Computed values

## (1 1 0)-oriented body-centered cubic vanadium metal surface, 16.7 Å slab
DFT-PBE results
electron work function: 4.76 eV
measured: V (bcc, Im-3m): work function 4.3 eV (photoelectric emission)

## Zn2NCl in R3m, sheet, 2 layers
PBEsol+D3(BJ) results
remark: doubtful: the k-mesh, or the interpolation on it, may be too coarse
electron work function: 3.83 eV

## Zr$_3$Si$_2$, (100)-oriented film, ca. 11 Å thick, outermost silicon exchanged for arsenic
DFT-PBEsol results
electron work function: 3.76 eV

## (1 0 0)-oriented copper germanium telluride surface in Imm2, 6.4 Å slab
rev-vdW-DF2 results
electron work function: 5.03 eV

## NbW$_3$S$_8$ in Cm, two-dimensional structure, 1L
DFT (LDA) results
electron work function: 6.07 eV

## graphite (C) in P63/mmc, sheet, 2 layers
DFT-PBEsol results
remark: doubtful
electron work function: 4.37 eV
measured: C (graphene monolayer, P63/mmc): work function 4.41 eV (monolayer, UPS)

## (11$\bar{2}$0)-oriented FeCoSi$_4$ surface in R$\bar{3}$m, 3.8 Å slab
DFT (r2SCAN) results
remark: doubtful
electron work function: 4.81 eV

## (0 1 0)-oriented TiIrO$_4$ surface in Cmmm, 12.9 Å slab
DFT-PBEsol results
electron work function: 5.91 eV

## η2-AlCu in C2/m, (010) surface, 4.0 Å film
DFT (LDA) results
electron work function: 4.82 eV

## germanium(II) iodide, neutral Ge vacancy in a sheet, simulation box of 36 atoms
DFT-PBE results
electron work function: 5.97 eV

## Mo2CoS4 in C2/m, (001) surface, 16.1 Å film
DFT (r2SCAN) results
electron work function: 5.11 eV

## (1 1 0)-oriented TiMoN surface in I4$_1$md, 4.4 Å slab
DFT-PBEsol results
electron work function: 3.71 eV